Q: What does r2SCAN give for tetragonal Ca9In4(101) (space group I4/m) (14.7 Å film)?
A: The surface energy γ is 0.64 J/m².

Task: estimate the r2SCAN result for orthorhombic SrPtZn(010) (space group Pnma) (6.7 Å film).
Answer: average distance from each atom to its closest neighbor 2.741 Å, slab thickness between the outermost nuclei 4.495 Å and smallest interatomic separation 2.533 Å

Q: What does r2SCAN give for ZrPdSi (space group Pnma)?
A: The a-axis lattice constant is 6.635 Å, the b lattice parameter is 3.900 Å and the c lattice constant is 7.612 Å.
In the lab, it shows a = 6.59, b = 3.89, c = 7.57 Å (quoted from experiment, on the paper's own axes).

Q: What does LDA (VWN) give for a (0001) film of Ag3Sn (about 7 Å thick, with Bi for the outermost Sn) (remark: doubtful)?
A: The near-Fermi-level density of states (DOS, window half-width ≈ 0.2 eV) is 0.330 states/eV per atom.

Q: What does HSE06 give for tetragonal RaSr2F6(100) (space group I4/mmm) (4.2 Å film)?
A: The theoretical E_gap is 7.29 eV.

Task: estimate the r2SCAN+rVV10 result for Fe2SSe (space group P4mm) (remark: doubtful).
Answer: a-axis lattice constant 3.599 Å and c lattice constant 5.222 Å

Q: What does r2SCAN give for Sn3PtS7Te (space group R3m)?
A: The a-axis lattice constant is 7.578 Å, the c lattice constant is 17.67 Å, the calculated density is 5.119 g/cm3, the average distance from each atom to its closest neighbor is 2.504 Å and the mean interatomic distance between tin and its 6 nearest neighbouring atoms is 2.640 Å.

Q: What does r2SCAN give for monoclinic TiPtCoCu (space group P2_1/m)?
A: The theoretical E_gap is 0.00 eV.

Task: estimate the r2SCAN+D3(BJ)-ATM result for the (100) surface of Sr2ZnWO6 (space group I4/m) (8.3 Å film).
Answer: surface energy γ 1.42 J/m²

Task: estimate the r2SCAN+rVV10 result for chromium-site iron in tetragonal KCr4O8 (space group I4/m) (12.5% Fe).
Answer: near-Fermi-level density of states (DOS, window half-width ≈ 0.4 eV) 0.310 states/eV per atom, electron spin polarization in an energy window around E_F 80.67 %, total spin magnetic moment of the cell 20 μ_B and maximum local spin moment 3.267 μ_B

Task: estimate the HISS result for trigonal Ti6Bi2N(0001) (space group P-3m1) (19.2 Å film) (remark: doubtful: it includes the strain energy of another functional's geometry).
Answer: surface energy γ 1.71 J/m²

Q: What does B3LYP give for gadolinium-site ruthenium (site 1 of 2) in cubic Gd2O3 (space group Ia-3) (1 in 16) (remark: doubtful)?
A: The theoretical widest gap in the density of states around E_F is 2.583 eV.
In experiments on undoped Gd2O3 (Ia-3), the band gap is 5.6 eV.

Task: estimate the rVV10 result for a freestanding sheet of monoclinic Mn2GeBr6 (space group C2/m) (2 layers).
Answer: IP 6.14 eV

Q: What does rigid-ion Morse (force field) give for orthorhombic BaSrZn2O4 (space group Amm2)?
A: The G_VRH is 38.78 GPa, the polycrystalline Young's modulus (Hill) is 101.9 GPa, the highest zone-center phonon frequency of the computed cell is 747.3 cm-1, the Hill-averaged Poisson ratio is 0.313, the longitudinal wave velocity of the polycrystalline aggregate is 4.910 km/s and the isotropic aggregate V_S is 2.561 km/s.

Task: estimate the r2SCAN result for antimony-site selenium (site 2 of 2) in monoclinic Ga4As3Sb (space group Cm) (1 in 6).
Answer: a-axis lattice constant 7.091 Å, b lattice parameter 4.093 Å, c lattice constant 26.82 Å, mean distance between the dopant and its 4 nearest neighbours 2.565 Å and change in cell volume per atom -0.145 %

Task: estimate the r2SCAN+rVV10 result for chromium-site cadmium in rhombohedral CrCl3 (space group R-3) (1 in 8).
Answer: a-axis lattice constant 6.023 Å, c lattice constant 17.08 Å, mean distance between the dopant and its 6 nearest neighbours 2.585 Å and change in cell volume per atom 2.064 %

Q: What does r2SCAN+rVV10 give for Sn7C (space group P-43m) (remark: doubtful: it includes the strain energy of another functional's geometry)?
A: The alloy formation energy referenced to the Fd-3m phases of tin and carbon is 401.7 meV atom⁻¹.

Task: estimate the r2SCAN result for the neutral vanadium vacancy (next to 4 Ti and 4 V) in cubic TiV3 (space group Fm-3m) (32-atom cell).
Answer: near-Fermi-level density of states (DOS, window half-width ≈ 0.4 eV) 1.498 states/eV per atom

Task: estimate the r2SCAN result for a neutral titanium antisite on the copper site in tetragonal Ti3Ru2Cu (space group P4/mmm) (24-atom cell, from the pure elements).
Answer: formation energy E_f 0.79 eV

Task: estimate the r2SCAN result for a (10-10) surface slab of SrPt2CuSi2 (about 11 Å thick (on the ordered crystal's own axes), with Pd for the outermost Pt).
Answer: theoretical E_gap 0.00 eV

Task: estimate the r2SCAN result for tetragonal Ti2TaGe(110) (space group P4/mmm) (7.0 Å film).
Answer: near-Fermi-level density of states (DOS, window half-width ≈ 0.2 eV) 0.904 states/eV per atom

Q: What does HLE16 give for the neutral oxygen vacancy (site 4 of 8) in monoclinic Ti3SiO8 (space group Pm) (24-atom cell)?
A: The total spin magnetic moment of the cell is 2.001 μ_B and the maximum local spin moment is 0.873 μ_B.

Q: What does PBEsol give for neutral interstitial oxygen in rhombohedral La2AsSe (space group R-3m) (28-atom cell, from the pure elements)?
A: The formation energy E_f is -3.83 eV.

Q: What does PET-OMat-S (machine-learned potential) give for monoclinic Sn9Ge3Si8 (space group C2)?
A: The bulk modulus K is 52 GPa.